1. potassium sodium tantalum oxide KNaTa2O6 (R3): DFT (PBE) me* 2.93 m0
2. wurtzite AlP (P63mc), (10-10) surface, 6.6 Å film: DFT (LDA) electron affinity 4.18 eV
3. gallium aluminum nitride GaAl7N8 (Pm), C-on-N substitution (C_{N}) (site 2 of 8), 6.25% C: DFT (PBEsol) cell parameter a 7.425 Å, b-axis lattice constant 3.133 Å, cell parameter along the c axis 7.378 Å, mean dopant–neighbour distance over the 4 closest atoms 1.956 Å, per-atom volume change ΔV/V0 1.119 %
4. Sn2SSe3 (Pc), free-standing 2D crystal, 1 layer: r2SCAN+D3(BJ) cleaving energy 0.29 J/m2
5. silver scandium sulfide AgScS2 (R3m), (11-20)-oriented surface, 3.8 Å film: DFT (PBE) electron affinity 3.87 eV
6. calcium magnesium telluride CaMgTe2 (P3m1), (11-20)-oriented surface, 4.7 Å film: DFT (PBEsol) ionization energy 5.52 eV
7. potassium iron selenide KFeSe2 (C2/c): DFT (PBEsol) maximum local spin moment 2.625 Bohr magnetons; vs observed: ordered moment 3 μB (for Fe, give or take 0.2)
8. manganese zinc sulfide MnZnS2 (P3m1), (11-20)-oriented surface, 3.8 Å film: hybrid DFT (HSE06) (remark: not the ground state) maximum local spin moment 4.476 Bohr magnetons